When V₄NbGe₄ (I4/m) is calculated with HSE06 hybrid DFT, the volume is 15.1 Å³ per atom. When MgYIr2Ga2 (P-3m1) is calculated with rev-vdW-DF2, the volume is 17.6 Å³ per atom. When TaNbNi₂ (P4/mmm) is calculated with r2SCAN meta-GGA, the volume is 14.0 Å³ per atom. When AcCuOTe (P4/nmm) is calculated with MACE-MPA-0 (machine-learned potential), the volume is 21.9 Å³ per atom. When TaNbMo₈ (Cmmm) (+2% (001) biaxial strain) is calculated with MACE-MPA-0 (machine-learned potential), the volume is 16.4 Å³ per atom. When Be₂ZnHgS₄ (P-42m) is calculated with DFT (PBEsol), the volume is 17.8 Å³ per atom. We ran DFT (PBEsol) on NbAuAl₂ (P4/mmm) and found that its volume is 16.1 Å³ per atom. We ran optPBE-vdW on BaCuPF (P4/nmm) and found that its volume is 19.8 Å³ per atom. When MgZnO₂ (Cmmm) (-0.5% (001) biaxial strain) is calculated with DFT (PBEsol), the volume is 12.3 Å³ per atom. When BeSiBi2 (I-42d) is calculated with DFT (PBEsol), the volume is 26.8 Å³ per atom. When chalcopyrite AgGaSe₂ (I-42d) (P = 6 GPa) is calculated with r2SCAN meta-GGA, the volume is 22.8 Å³ per atom. Experiment gives AgGaSe2 (I-42d) at ambient pressure a volume of 24.42 Å³/atom (diffraction). When AuCuSb₂Se₄ (I-4) is calculated with PBEsol+D3(BJ) (remark: doubtful: it relaxed to a cell whose proportions differ from the given one's by over 8%), the volume is 26.6 Å³ per atom. When N (C222₁) (P = 3 GPa) is calculated with rVV10, the volume is 15.0 Å³ per atom. We ran r2SCAN meta-GGA on Ca₂ZrSnN₄ (P2/m) and found that its volume is 13.2 Å³ per atom. We ran HISS on TlSbF4 (C2) (-2% biaxial strain in the (001) plane) and found that its volume is 20.6 Å³ per atom. In experiments on unstrained TlSbF4 (P21/c), the volume is 18.04 Å³/atom (diffraction). When Bi₂Se₂Te (Cm) is calculated with rVV10, the volume is 31.9 Å³ per atom. Experiment gives Bi2Se2Te (R-3m) a volume of 29.43 Å³/atom (diffraction). We ran HSE06 hybrid DFT on AgAlS₂ (P-4m2) (P = 1.5 GPa) and found that its volume is 20.9 Å³ per atom. In experiments on AgAlS2 (P3m1) at ambient pressure, the volume is 18.14 Å³/atom (diffraction). We ran DFT (PBEsol) on NiAlGe (F-43m) (+1.6% uniaxial deformation along [110]) and found that its volume is 14.6 Å³ per atom. When FrLiHgS2 (I-4m2) is calculated with PET-MAD-S 1.6+D3(BJ) (machine-learned potential), the volume is 26.8 Å³ per atom. We ran r2SCAN meta-GGA on cubic CsTaO₃ and found that its volume is 13.9 Å³ per atom. We ran HISS+SOC on Hg₃NCl₃ (Pm) and found that its volume is 24.9 Å³ per atom. When Pt₄AgTiCu₄ (Pmmm) (-3% (100) biaxial strain) is calculated with DFT (PBEsol), the volume is 13.5 Å³ per atom. When InGa₂As₂Sb (Cm) is calculated with PBE0+SOC, the volume is 26.7 Å³ per atom. When BaPbCdO₂Br₂ (Cm) is calculated with HSE06 hybrid DFT, the volume is 25.1 Å³ per atom. We ran HSE06 hybrid DFT on Cu₄Sn₂S₂TeSe₃ (P1) and found that its volume is 23.3 Å³ per atom. We ran HSEsol on CaBePH (P3m1) and found that its volume is 13.2 Å³ per atom. We ran SG4 on Al₃B₃As₄Sb₂ (P3m1) (-0.75% (0001) biaxial strain) and found that its volume is 19.3 Å³ per atom. When AlB₅N₆ (P3m1) (+2.25% (0001) biaxial strain) is calculated with PET-OMAD-S (machine-learned potential), the volume is 6.9 Å³ per atom. When AgNiIn3 (P3m1) is calculated with r2SCAN+rVV10, the volume is 19.5 Å³ per atom. When C₅N₄ (R3c) (P = 1 GPa) is calculated with MACE-MPA-0+D3(BJ) (machine-learned potential), the volume is 14.5 Å³ per atom. When GaAlSTe₂ (Cc) is calculated with DFT-LDA, the volume is 27.3 Å³ per atom. When CaSrSb₂As₂ (Pm) is calculated with MACE-MPA-0 (machine-learned potential), the volume is 27.7 Å³ per atom.